{"formula": "Ni1 Pt9 Ta2", "sg": "P4/mmm, no. 123", "xc": "SevenNet-0 (machine-learned potential)", "remark": "without LO-TO splitting", "highest zone-center phonon frequency [cm⁻¹]": 131}
{"formula": "Al1 Cu2 Fe1", "sg": "Fm-3m, no. 225", "xc": "PET-OMat-S (machine-learned potential)", "remark": "not the ground state; without LO-TO splitting", "highest zone-center phonon frequency [cm⁻¹]": 285}
{"formula": "PdPt2Al4", "sg": "C2/m", "xc": "SevenNet-0 (machine-learned potential)", "remark": "without LO-TO splitting", "highest zone-center phonon frequency [cm⁻¹]": 373}
{"formula": "Cl4 Co1 Cu2", "sg": "I-42m, no. 121", "xc": "MACE-MPA-0 (machine-learned potential)", "remark": "without LO-TO splitting", "highest zone-center phonon frequency [cm⁻¹]": 261}
{"formula": "B4 In1 P1 Sb4", "sg": "I-4, no. 82", "xc": "DFT (PBEsol)", "remark": "without LO-TO splitting", "highest zone-center phonon frequency [cm⁻¹]": 647}
{"formula": "Ca1 O4 Pb3", "sg": "Cmmm, no. 65", "xc": "MACE-MPA-0 (machine-learned potential)", "remark": "without LO-TO splitting", "highest zone-center phonon frequency [cm⁻¹]": 409}
{"formula": "Cu2 Pd1 Si1", "sg": "I4/mmm, no. 139", "xc": "PET-OMat-S (machine-learned potential)", "remark": "without LO-TO splitting", "highest zone-center phonon frequency [cm⁻¹]": 227}
{"formula": "Ac2 Br2 Si1", "sg": "P-3m1, no. 164", "xc": "rev-vdW-DF2", "remark": "without LO-TO splitting", "highest zone-center phonon frequency [cm⁻¹]": 257}
{"formula": "Ag3 H1 Se1", "sg": "Pm-3m, no. 221", "xc": "PET-MAD-S 1.6 (machine-learned potential)", "remark": "without LO-TO splitting", "highest zone-center phonon frequency [cm⁻¹]": 500}
{"formula": "Al9 N2 Tl3", "sg": "P-3m1, no. 164", "xc": "HSE06 hybrid DFT", "remark": "without LO-TO splitting", "highest zone-center phonon frequency [cm⁻¹]": 848}
{"formula": "Ir1 Rb4 S4", "sg": "C2/m, no. 12", "xc": "MACE-MPA-0 (machine-learned potential)", "remark": "not the ground state; without LO-TO splitting", "highest zone-center phonon frequency [cm⁻¹]": 351}
{"formula": "C13H16Ru", "sg": "P-1", "case": "at 8 GPa", "xc": "PET-OMAD-S+D3(BJ) (machine-learned potential)", "remark": "without LO-TO splitting", "highest zone-center phonon frequency [cm⁻¹]": 3198}
{"formula": "Bi1 In1 Zn1", "sg": "Cm, no. 8", "xc": "r2SCAN meta-GGA", "remark": "doubtful: it relaxed to a cell whose proportions differ from the given one's by over 8%; without LO-TO splitting", "highest zone-center phonon frequency [cm⁻¹]": 179}
{"formula": "Co4 In3 Li1", "sg": "P4/mmm, no. 123", "xc": "PET-OMat-S (machine-learned potential)", "remark": "without LO-TO splitting", "highest zone-center phonon frequency [cm⁻¹]": 470}
{"formula": "V7Ni", "sg": "Im-3m", "xc": "PET-OMat-S (machine-learned potential)", "remark": "without LO-TO splitting", "highest zone-center phonon frequency [cm⁻¹]": 281}
{"formula": "Cl (chlorine)", "sg": "Cmce, no. 64", "case": "pressure: 6 GPa", "experimental value": "Cl (Cmce) at ambient pressure: highest zone-centre phonon = 540 cm⁻¹ (15 K, Raman spectroscopy)", "xc": "rev-vdW-DF2", "remark": "without LO-TO splitting", "highest zone-center phonon frequency [cm⁻¹]": 443}
{"formula": "Ag1 Cu3 Ru2", "sg": "Amm2, no. 38", "xc": "DFT (PBEsol)", "remark": "without LO-TO splitting", "highest zone-center phonon frequency [cm⁻¹]": 237}
{"formula": "Co1 Cu1 Ir1 Ti1", "sg": "F-43m, no. 216", "xc": "PET-OMat-S (machine-learned potential)", "remark": "without LO-TO splitting", "highest zone-center phonon frequency [cm⁻¹]": 210}
{"formula": "CS2", "sg": "Cmce", "case": "at 1 GPa", "experimental value": "CS2 (Cmce) at ambient pressure: highest zone-centre phonon = 1530 cm⁻¹ (ATR infrared)", "xc": "rVV10", "remark": "without LO-TO splitting", "highest zone-center phonon frequency [cm⁻¹]": 1513}
{"formula": "Mg1 O8 P2 Ti1", "sg": "C2/m, no. 12", "xc": "MACE-MPA-0 (machine-learned potential)", "remark": "without LO-TO splitting", "highest zone-center phonon frequency [cm⁻¹]": 1149}
{"formula": "ZrPd", "sg": "P4/nmm", "xc": "DFT (PBEsol)", "remark": "without LO-TO splitting", "highest zone-center phonon frequency [cm⁻¹]": 212}
{"formula": "Ba2NiZn3Si2", "sg": "P3m1", "xc": "MACE-MPA-0 (machine-learned potential)", "remark": "without LO-TO splitting", "highest zone-center phonon frequency [cm⁻¹]": 288}
{"formula": "Li4UO5", "sg": "I4/m", "xc": "DFT (PBEsol)", "remark": "without LO-TO splitting", "highest zone-center phonon frequency [cm⁻¹]": 705}
{"formula": "Co4 Ni1 Pt4", "sg": "I4/mmm, no. 139", "xc": "SevenNet-0 (machine-learned potential)", "remark": "without LO-TO splitting", "highest zone-center phonon frequency [cm⁻¹]": 204}
{"formula": "CuPd4Se", "sg": "C2/m", "xc": "MACE-MPA-0 (machine-learned potential)", "remark": "without LO-TO splitting", "highest zone-center phonon frequency [cm⁻¹]": 178}
{"formula": "Cr3 Hf2 N7 Ti2", "sg": "R3m, no. 160", "xc": "MACE-MPA-0 (machine-learned potential)", "remark": "without LO-TO splitting", "highest zone-center phonon frequency [cm⁻¹]": 480}
{"formula": "Cu2 Ru1 Sc4 Zn1", "sg": "R-3m, no. 166", "xc": "MACE-MPA-0 (machine-learned potential)", "remark": "without LO-TO splitting", "highest zone-center phonon frequency [cm⁻¹]": 216}
{"formula": "Al1 Cu2 Ga1 S1 Se3", "sg": "P1, no. 1", "xc": "DFT (PBEsol)", "remark": "without LO-TO splitting", "highest zone-center phonon frequency [cm⁻¹]": 405}
{"formula": "KRuBi2O6", "sg": "R3", "xc": "SevenNet-l3i5 (machine-learned potential)", "remark": "without LO-TO splitting", "highest zone-center phonon frequency [cm⁻¹]": 542}
{"formula": "Ga4Al3N4As3", "sg": "Imm2", "xc": "DFT (PBEsol)", "remark": "without LO-TO splitting", "highest zone-center phonon frequency [cm⁻¹]": 608}
{"formula": "Au1 Pt2 Te6", "sg": "P-31m, no. 162", "xc": "PET-OMat-S (machine-learned potential)", "remark": "without LO-TO splitting", "highest zone-center phonon frequency [cm⁻¹]": 159}
{"formula": "Hf4InGaN2", "sg": "P-6m2", "xc": "PET-OMat-S (machine-learned potential)", "remark": "without LO-TO splitting", "highest zone-center phonon frequency [cm⁻¹]": 524}